Crystal & Symmetry & System & Method & Remark & Result & lab value \\
\hline
AlB2-type chromium diboride & - & - & GGA-PBEsol & - & crystal density 5.521 g/cm3; nearest-neighbor distance averaged over all atoms 1.888 Å; mean Cr–neighbor distance (12 nearest neighbors) 2.247 Å & density 5.16 g/cm³ (AlB2 type, X-ray) \\
Pd & Fm-3m & (111) surface, 13.4 Å film & WC & - & vacuum work function 5.37 eV & work function 5.67 eV ((111) face, from a review of measurements) \\
huebnerite manganese tungsten oxide & - & (001) surface plane, 10.0 Å thick & GGA-PBE & - & EA 4.26 eV & - \\
Ag3SnP7 & P21/m & - & HSE06@PBE & - & calculated E$_{gap}$ 1.06 eV & - \\
Ti$_2$NBr & P$\bar{6}$m2 & F$_{\mathrm{N}}$ defect, -1% biaxial strain in the (0001) plane (indexed on the ordered cell), 1 in 9 & GGA-PBEsol & - & density of states within about 0.4 eV of the Fermi energy 0.613 states/eV per atom & - \\
AlB$_2$P$_3$ & P3m1 & (11$\bar{2}$0) surface plane, 8.5 Å thick & HSEsol & - & calculated min. direct gap 1.512 eV & - \\
V (vanadium metal) & Im$\bar{3}$m & (110) surface plane, 8.5 Å thick & GGA-PBE & - & nearest-neighbor distance averaged over all atoms 2.487 Å; film thickness t from the outermost nuclear positions 6.091 Å; shortest interatomic distance d$_{min}$ 2.487 Å & - \\
Cs₂PtCl₃I₃ & R3m, #160 & (112̄0) surface, slab thickness = 8.0 Å & SevenNet-l3i5 (machine-learned potential) & - & surface formation energy 0.03 J/m2 & - \\
orthorhombic lanthanum indium oxide & Pnma & - & GGA-PBEsol & - & formation energy per atom -2.62 eV/atom & - \\
Ag2CuAl2 & Immm & neutral Cu vacancy, 35-atom cell & GGA-PBE & - & average outward displacement of the defect's nearest neighbors 0.000 Å; greatest distance moved by any host atom 0.080 Å & - \\
PdSn4 & Ccce & (001) surface, 9.6 Å film & r²SCAN & doubtful: it includes the strain energy of another functional's geometry & surface formation energy 0.65 J/m2 & - \\
HfZrC$_2$ & Pmmn & - & PET-OMat-S (machine-learned potential) & - & formation energy per atom -0.96 eV/atom & - \\
MgPb & P4/mmm & (110) surface plane, 13.1 Å thick & LDA & - & vacuum work function 4.06 eV & - \\
YIn$_3$N$_4$ & R$\bar{3}$m & - & GGA-PBE & - & calculated E$_{gap}$ 0.73 eV & - \\
CsCl-type SrCd & - & - & GGA-PBE & - & volume per atom 33.8 Å³/atom & volume 32.07 Å³/atom (diffraction) \\
SnSi$_3$O$_8$ & P2/m & N$_{\mathrm{O}}$ defect (site 4 of 4), N doping level: 12.5% & LDA (VWN) & - & total spin moment m$_s$ of the cell 1 μB; highest spin magnetic moment among all atomic sites 0.546 μB & - \\
L12 TiPt3 & Pm-3m & (111) surface, 11.3 Å film & GGA-PBEsol & - & vacuum work function 5.34 eV & work function 5.02 eV (single crystal, (111) face, ultraviolet photoelectron spectroscopy) \\
BaPtSi & P2$_1$3 & Au$_{\mathrm{Pt}}$ defect, 1 in every 8 substituted & GGA-PBE & - & density of states within about 0.4 eV of the Fermi energy 0.266 states/eV per atom & - \\
W$_2$MoS$_3$Se$_3$ & - & two-dimensional crystal & r²SCAN & doubtful & VBM depth below vacuum 5.49 eV & - \\
Ga$_8$Te$_3$SeS$_4$ & - & two-dimensional crystal & r²SCAN & - & hole effective mass (harmonic mean over directions) 0.203 m_0 & - \\
rutile titanium(IV) oxide & - & (110) surface plane, 13.0 Å thick & PET-MAD-S 1.6 (machine-learned potential) & - & surface formation energy 0.60 J/m2 & TiO2 (rutile, P42/mnm): mean surface energy 2.2 J/m² (calorimetry) \\
Pb (elemental lead) & - & (0001) thin film, with a thickness of about 15 Å & r²SCAN & - & vacuum work function 3.81 eV & - \\
Si$_3$H & - & two-dimensional crystal, fluorine replacing the outermost hydrogen & TPSS & - & EA 5.67 eV & - \\
ZnCd$_4$S$_4$Te & I$\bar{4}$m2 & - & AM05 & doubtful: the pseudopotential, basis or grid may have caused an error & hole effective mass (harmonic mean over directions) 0.510 m_0; excess enthalpy over a mechanical mixture of I$\bar{4}$m2 Zn$_5$S$_4$Te and I$\bar{4}$m2 Cd$_5$S$_4$Te 0.620 meV/atom & - \\